Formula & Symmetry & System & Method & Remark & Result & expt. \\
\hline
LiAgSe & F-43m & - & AM05 & - & calculated lowest direct bandgap 0.232 eV & - \\
monoclinic Sn2Mn2S3Te & Pm & - & HSEsol & - & calculated lowest direct bandgap 1.688 eV; hole effective mass mh* harmonically averaged over directions 0.498 m_0; largest local magnetic moment (spin contribution) 4.344 μ_B & - \\
orthorhombic stannic sulfide & Pnnm & lattice parameters set to PbS2 values & optB88-vdW & - & calculated lowest direct bandgap 0.548 eV & unstrained SnS2 (CdI2 type (C6), P-3m1): smallest direct gap = 2.88 eV (direct transition, optical absorption) \\
chalcopyrite zinc germanium diarsenide & - & - & rev-vdW-DF2 & doubtful: the gap is so narrow that the bands may be crossed or inverted & calculated lowest direct bandgap 0.107 eV & band gap = 1.15 eV (chalcopyrite, at Γ) \\
rhombohedral ZnHfO3 & R-3 & - & B1WC & - & calculated lowest direct bandgap 5.708 eV & - \\
trigonal Mg2Cd2SSe3 & P3m1 & - & HISS & - & calculated lowest direct bandgap 2.712 eV & - \\
rhombohedral B7P4Sb3 & R3m & - & HSE06 hybrid DFT & - & calculated lowest direct bandgap 1.756 eV & - \\
monoclinic BaHfP2O8 & C2/m & ε_[001] = +1.5%, uniaxial & r2SCAN meta-GGA & - & calculated lowest direct bandgap 5.662 eV & - \\
zinc-blende ZnSe & F-43m & -1.5% uniaxial strain along [001] & PBE0-1/3 & - & calculated lowest direct bandgap 3.651 eV & unstrained ZnSe (F-43m): band gap = 2.7 eV (bulk) \\
tetragonal InGa2AlSb4 & P-42m & - & GW (G0W0 from r2SCAN) & - & calculated lowest direct bandgap 0.847 eV & - \\
tetragonal Zn2GeTe4 & I-42m & +1.5% uniaxial deformation along [100], cell otherwise fixed & B3PW91 & - & calculated lowest direct bandgap 2.121 eV & - \\
tetragonal RbK2ReO4 & I-4 & - & DFT-LDA & - & calculated lowest direct bandgap 2.000 eV & - \\
γ-indium(II) selenide & - & ε_biax = -1.2% in the (0001) plane & HSE06+D3(BJ) & - & calculated lowest direct bandgap 1.403 eV & unstrained InSe (rhombohedral, R3m): smallest direct gap = 1.35 eV \\
orthorhombic InAlAsSb & Pmm2 & - & r2SCAN0 & - & calculated lowest direct bandgap 1.651 eV & - \\
orthorhombic Al4P2AsSb & Pmm2 & - & DFT (PBEsol) & - & calculated lowest direct bandgap 0.603 eV & - \\
tetragonal RbMgTlF4 & I4mm & ε_biax = -1.2% in the (001) plane & r2SCAN meta-GGA & - & calculated lowest direct bandgap 4.577 eV & - \\
h-BN-type magnesium monoxide & - & - & HSE06 hybrid DFT & - & calculated lowest direct bandgap 5.073 eV & MgO (Fm-3m): band gap = 7.7 eV (direct, optical) \\
ilmenite-type calcium metastannate & - & - & CAM-B3LYP & - & calculated lowest direct bandgap 8.243 eV & - \\
triclinic BaB2SiS6 & P1 & - & DFT (PBEsol) & - & calculated lowest direct bandgap 2.652 eV & - \\
tetragonal Be2SeTe & I-42d & ε_biax = +2.25% in the (100) plane & PBEsol+D3(BJ) & - & calculated lowest direct bandgap 3.376 eV & - \\
KInSe2 & I-4m2 & - & r2SCANh & - & calculated lowest direct bandgap 2.123 eV & KInSe2 (C2/c): band gap = 2.71 eV (film, UV/visible spectroscopy) \\
trigonal SrCaS2O8 & P-3m1 & - & RS-DDH & - & calculated lowest direct bandgap 9.425 eV & - \\
rhombohedral Li4BaP2 & R-3m & - & RS-DDH & - & calculated lowest direct bandgap 1.981 eV & - \\
GaBP2 & R3m & +1% biaxial strain in the (0001) plane & DFT (PBEsol) & - & calculated lowest direct bandgap 1.138 eV & - \\